According to MEAM (force field), Fe9Co7 [No. 221] (-1.6% uniaxial strain along [110]) has a strain energy Es of 1.846 meV atom⁻¹ and an axial stress under uniaxial loading (tensile positive) of -3.068 GPa.
According to HSE06@PBE, PbSnPAs [No. 160] has a calculated lowest direct band-gap energy E_dir of 1.084 eV.
According to rev-vdW-DF2, a 2D sheet of SnIn2Se4 has an E_f of -0.44 eV per atom.
At the LDA level, Pb2SnTiO6 [No. 99] shows a calculated lowest direct band-gap energy E_dir of 2.110 eV.
At the PBEsol level, ScNiSb [No. 216] (on the lattice of YNiSb) (remark: doubtful: the gap is so narrow that the bands may be inverted) shows a directionally averaged hole effective mass (harmonic mean) of 0.311 mₑ.
According to MACE-MPA-0 (machine-learned potential), thortveitite-type Y2Si2O7 has an E_f of -3.40 eV per atom.
At the PBE level, Li7Ge2 [No. 65] shows an E_f of -0.33 eV per atom.
At the PET-OMat-S (machine-learned potential) level, MnFe2NiB2 [Fmm2] shows a mean atomic volume of 9.1 Å³/atom.
According to PBEsol, Fe6CoPdNi2 [No. 99] (+1.5% uniaxial strain along [100]) has a mean atomic volume of 11.5 Å³/atom.
At the PBE level, 10H-SiC [No. 156] shows a mean atomic volume of 10.5 Å³/atom. As measured, it has a volume of 10.34 Å³/atom (diffraction).
According to rVV10, CdO [No. 129] (remark: doubtful) has an electronic density of states near the Fermi level (within about 0.2 eV) of 0.143 states/eV per atom.
At the PET-MAD-S 1.6 (machine-learned potential) level, Ir2Pd2AlAs [P4mm] shows a mean atomic volume of 15.6 Å³/atom.
At the PBEsol level, Si2GeN4 [No. 11] shows a calculated lowest direct band-gap energy E_dir of 3.749 eV.
At the PET-OMat-S (machine-learned potential) level, Th2Zn [No. 140] shows a frequency of the lowest Γ-point optical mode (negative values denote imaginary frequencies) of 44.19 1/cm.
According to r²SCAN, VPtSi [F-43m] has an electronic density of states near the Fermi level (within about 0.2 eV) of 0.655 states/eV per atom, a Fermi velocity averaged over the Fermi surface of 1.849 10⁵ m/s, a near-EF spin polarization of 100 % and a maximum local spin moment of 1.118 μB.
At the HSE06 level, Mg3ZnSi2O8 [No. 166] shows a calculated band gap of 5.61 eV.
At the RPBE level, a 2D sheet of SnGeSb4Te8 (remark: doubtful) shows an ionization energy of 4.99 eV.
At the PBE level, MoCrB4 [No. 191] (+2.25% uniaxial strain along [1-100], other dimensions held) shows a magnetic moment per atom of 0.00 μB/atom.
According to PET-MAD-S 1.6 (machine-learned potential), NbW2Al6 [No. 21] (remark: without LO-TO splitting) has a top zone-centre optical mode of 374 1/cm.
According to PET-OMat-S (machine-learned potential), Ag4AuNiSn2 [No. 115] has an elastic stiffness constant C44 of 22.24 GPa.
At the r²SCAN level, GeSe [No. 186] (at 2 GPa) shows a mean atomic volume of 27.1 Å³/atom. In experiments on GeSe (Pnma) at ambient pressure, the volume is 22.57 Å³/atom (diffraction).
According to LDA (VWN), TiFe [No. 221] (remark: doubtful) has an electronic density of states near the Fermi level (within about 0.2 eV) of 0.322 states/eV per atom.
According to PBE+D3(BJ), SeS2 [No. 5] (C2 order with 67% unlike pairs) has a cell length a of 7.570 Å, a b of 4.030 Å, a unit cell dimension c of 4.661 Å, a crystal density of 3.343 g/cc and an average distance from each atom to its closest neighbor of 2.134 Å.
At the PBEsol level, NaNbO3 [No. 161] shows a Hill-averaged shear modulus GH of 52.45 GPa, a Hill-averaged Young's modulus of 136.7 GPa, an elastic stiffness constant C11 of 210.4 GPa, an elastic stiffness constant C12 of 75.17 GPa and an elastic stiffness constant C13 of 68.16 GPa.